DFT results

* SnCdNa2S4 (001) (space group I-42m, no. 121), 13.1 Å slab: PBE+D3(BJ) electron affinity (EA) 5.4 eV
* GaAlN2 (space group P3m1), (11-20) surface, 9.4 Å film: rev-vdW-DF2 electron affinity (EA) 3.8 eV
* rock-salt CaSe (110) (space group Fm-3m, no. 225), 10.5 Å slab: HSE06 electron affinity (EA) 2.2 eV [observed: CaSe (Fm-3m): electron affinity 2.32 eV (temperature dependence of conductivity and thermionic emission)]
* Si2CGe (11-20) (space group R3m, no. 160), 3.4 Å slab: LDA electron affinity (EA) 4.4 eV
* Ga3PAs2 (010) (space group Imm2, no. 44), 12.0 Å slab: LDA electron affinity (EA) 4.1 eV
* SnSSe (space group P3m1, no. 156), isolated sheet, 3L: HSE03 (remark: doubtful) electron affinity (EA) 5.1 eV
* AlAs, thin (10-10)-oriented layer, t ≈ 14 Å, outermost As atoms replaced with Sb: PBEsol electron affinity (EA) 3.9 eV
* Cd2SiO4 (010) (space group Pbam, no. 55), 14.6 Å slab: PBEsol+D3 electron affinity (EA) 4.7 eV
* ordered W0.5Mo0.5S1.25Se0.75 (space group Cm, no. 8), isolated sheet, 2L: PBE+D3(BJ) (remark: doubtful) electron affinity (EA) 3.8 eV
* ordered Sn0.25Ge0.75 (11-20) (space group R3m, no. 160), hydrogen-terminated film, 8.4 Å thick: PBEsol electron affinity (EA) 3.7 eV
* ordered Mg0.5Zn0.5O (110) (space group P4/mmm, no. 123), 12.6 Å slab: PBEsol electron affinity (EA) 2.9 eV
* CdI2-type GeI2, isolated sheet, 1-layer slab: PBE0@PBE electron affinity (EA) 3.1 eV
* α-GeS, isolated sheet, 3L: HSE06@PBE electron affinity (EA) 3.3 eV [observed: GeS (Pnma): electron affinity 4.11 eV (photoemission ionisation energy minus band gap)]
* AlGaInAs3 (11-20) (space group P3m1, no. 156), 4.2 Å slab: LDA electron affinity (EA) 3.7 eV
* MgZnSSe (space group P3m1), (11-20) surface, 8.1 Å film: r²SCAN electron affinity (EA) 3.3 eV
* t-SnBaF4, isolated sheet, 2L: optB86b-vdW electron affinity (EA) 2.3 eV